{"formula": "LaCoNiAs2", "sg": "I-4m2, no. 119", "case": "uniaxially strained by -2% along [001]", "xc": "PBEsol+SOC", "magnetization M [Bohr magnetons per atom]": 0.1}
{"formula": "Ba2LaFeO6", "sg": "Fm-3m, no. 225", "xc": "EV93", "remark": "not the ground state", "magnetization M [Bohr magnetons per atom]": 0.3}
{"formula": "D022 VPt3", "sg": "I4/mmm", "case": "+1% biaxial strain in the (100) plane", "xc": "hybrid DFT (HSE06)", "magnetization M [Bohr magnetons per atom]": 0.3, "experiment": "unstrained VPt3 (I4/mmm): saturation moment per atom 0.025 μB (4.2 K, high-field magnetization to 150 kOe)"}
{"formula": "Sc4Fe3RuIn4", "sg": "Imm2", "xc": "BEEF-vdW", "magnetization M [Bohr magnetons per atom]": 0.3}
{"formula": "Fe2Ga2S5", "sg": "P-3m1, no. 164", "xc": "DFT (r2SCAN)", "remark": "not the ground state", "magnetization M [Bohr magnetons per atom]": 0.9}
{"formula": "CrAu3", "sg": "Pm-3m", "case": "on the lattice of CrIr3", "xc": "PBEsol+SOC", "magnetization M [Bohr magnetons per atom]": 1.1}
{"formula": "VSn3S5Se3", "sg": "Pm, no. 6", "xc": "vdW-DF-cx", "magnetization M [Bohr magnetons per atom]": 0.0}
{"formula": "MnCo5Sb", "sg": "P4/mmm, no. 123", "xc": "PBEsol+SOC", "remark": "doubtful: the cells may be in different spin or electronic states, so their differences needn't come from the stated change", "magnetization M [Bohr magnetons per atom]": 0.0}
{"formula": "ZnCrF6", "sg": "R-3, no. 148", "xc": "PBEsol+U", "magnetization M [Bohr magnetons per atom]": 0.2}
{"formula": "VCrIr3Ni3", "sg": "P-6m2", "xc": "DFT-LDA", "magnetization M [Bohr magnetons per atom]": 0.1}
{"formula": "MgMn2Hg2Te5", "sg": "Imm2, no. 44", "case": "in the unit cell of MgCd2Hg2Te5", "xc": "r2SCAN+rVV10", "magnetization M [Bohr magnetons per atom]": 1.0}
{"formula": "OsAlO4", "sg": "P21/c, no. 14", "xc": "PBEsol+SOC", "magnetization M [Bohr magnetons per atom]": 0.1}
{"formula": "manganese disulphide", "sg": "R-3m, no. 166", "case": "(0001) plane strained biaxially by +3.6%, remaining dimensions unchanged", "xc": "optB88-vdW", "magnetization M [Bohr magnetons per atom]": 1.0}
{"formula": "GdIr2Si2", "sg": "I4/mmm, no. 139", "xc": "DFT (PBEsol)", "magnetization M [Bohr magnetons per atom]": 0.0}
{"formula": "HfMn2S6", "sg": "P-3m1", "xc": "rVV10", "magnetization M [Bohr magnetons per atom]": 0.7}
{"formula": "Mg3VO4", "sg": "P2/c, no. 13", "case": "(100) biaxial strain, ε = -3.6%", "xc": "DFT (PBEsol)", "magnetization M [Bohr magnetons per atom]": 0.0}